DFT results

ordered Ga₀.₅Al₀.₅P (100) surface (space group P-4m2, no. 115), film thickness 17.3 Å
functional: HSE06@PBE
ionization energy: 5.96 eV

SrS, (001) slab, approximately 12 Å thick
functional: PBE0@PBE
ionization energy: 5.66 eV

SiO2 (space group I-4), (110) surface, 12.5 Å film
functional: DFT (r2SCAN)
ionization energy: 8.45 eV
expt.: SiO2 (amorphous): ionisation energy 9.4 eV

PtSSe, sheet
functional: HSE06@PBE
remark: doubtful
ionization energy: 6.09 eV

CdZnS2 (space group P3m1), (11-20) surface, 3.9 Å film
functional: DFT (LDA)
ionization energy: 6.35 eV

Ga₃P₂As (010) surface (space group Cm, no. 8), film thickness 5.8 Å
functional: DFT (LDA)
ionization energy: 5.50 eV

CdSnS₂ (space group R3m, no. 160), isolated sheet, 1L
functional: r²SCAN+D3(BJ)
remark: doubtful
ionization energy: 6.46 eV

ordered In₀.₈Al₀.₂P₀.₄As₀.₆ (100) surface (space group I-4m2, no. 119), film thickness 6.3 Å
functional: vdW-DF-cx
ionization energy: 5.02 eV

AlOCl (space group Pmmn, no. 59), isolated sheet, layer count 3
functional: optB86b-vdW
ionization energy: 7.95 eV

Hg₂MgSeTe₂ (100) surface (space group I-4m2, no. 119), film thickness 6.9 Å
functional: PBEsol+D3(BJ)
ionization energy: 5.24 eV

monoclinic Ba₂BiTaO₆ (010) surface, film thickness 9.1 Å
functional: DFT (r2SCAN)
ionization energy: 4.46 eV

rhombohedral LaOF (11-20) surface (space group R-3m, no. 166), film thickness 4.0 Å
functional: WC
ionization energy: 4.86 eV

Ge₂Sb₂S₅ (space group P-3m1, no. 164), isolated sheet, layer count 2
functional: DFT (LDA)
ionization energy: 5.42 eV

Cd₃SSeTe (010) surface (space group Imm2, no. 44), film thickness 6.6 Å
functional: DFT (PBE)
ionization energy: 5.36 eV

alpha-cristobalite-like CO2 (space group P41212), (001) surface, 7.0 Å film
functional: DFT (r2SCAN)
ionization energy: 9.57 eV

rock-salt CdS (001) surface, film thickness 16.2 Å
functional: DFT (PBEsol)
ionization energy: 5.16 eV
expt.: CdS (P63mc): ionisation energy 7.26 eV (photoemission)